Simulation summary

compound	space group	system	method	calculated band gap [eV]	measured
Y₄SiO₈	C2/m, No. 12	-	HSE06	5.1	-
layered perovskite Ca₃Ti₂O₇	-	-	HSE06	4.0	band gap = 3.94 eV (single crystal, 300 K, optical absorption)
Pb₄Sn₃Se₇	R3m, No. 160	on the lattice of Pb4Sn3S7	vdW-DF-C09	0.0	-
A15 Ti₃Ir	-	+2% uniaxial strain along [001], other dimensions held	BLYP	0.0	unstrained Ti3Ir (Pm-3n): band gap = 0 eV (a metal, no gap)
Zn₃P₂O₈	P1̄, No. 2	-2.25% uniaxial strain along [010], other dimensions held	HSE06	5.4	-
SrMgPF	P4/nmm, No. 129	-	HSE06	2.5	-
Ta₃Pd₂	I4/mmm, No. 139	-	HSE06	0.0	-
Ga₂Al₄P₅As	P3m1, No. 156	-1.5% biaxial strain in the (0001) plane	HSE06	1.9	-
W₂Nb₂C₃	C2/m, No. 12	-	PBEsol	0.0	-
Ba₃MgFe₂O₉	P3̄m1, No. 164	-	HSE06	1.1	-
LaSiTe₃	P3̄1m, No. 162	-	r2SCAN+rVV10	1.2	-
BaZrTiO₅	C2/c, No. 15	on the lattice of BaZrGeO5	HSE06	5.2	-